{"compound": "orthorhombic Li2CdGeS4", "space_group": "Pmn21", "method": "vdW-DF-cx", "lattice constant a [Å]": 7.742, "lattice constant b [Å]": 6.845, "lattice constant c [Å]": 6.394, "experiment": "a = 7.737, b = 6.85, c = 6.369 Å (single crystal, 295 K, single-crystal X-ray diffraction, on the paper's own axes)"}
{"compound": "Mn3O4", "space_group": "I41/amd", "method": "AM05", "spin moment of Mn [μB]": 3.65, "experiment": "ordered moment 3.05 μB (hausmannite, for Mn, 29 K, octahedral B site)"}
{"compound": "rhombohedral samarium", "method": "B3LYP", "lattice constant a [Å]": 3.719, "lattice constant c [Å]": 26.628, "experiment": "a = 3.629, c = 26.207 Å (rhombohedral, ABABCBCAC stacking, 298 K, hexagonal axes)"}
{"compound": "B1 silver bromide", "method": "HSEsol", "bulk modulus [GPa]": 49, "experiment": "bulk modulus 40.6 GPa (rock salt, 298 K, adiabatic, ultrasonic pulse)"}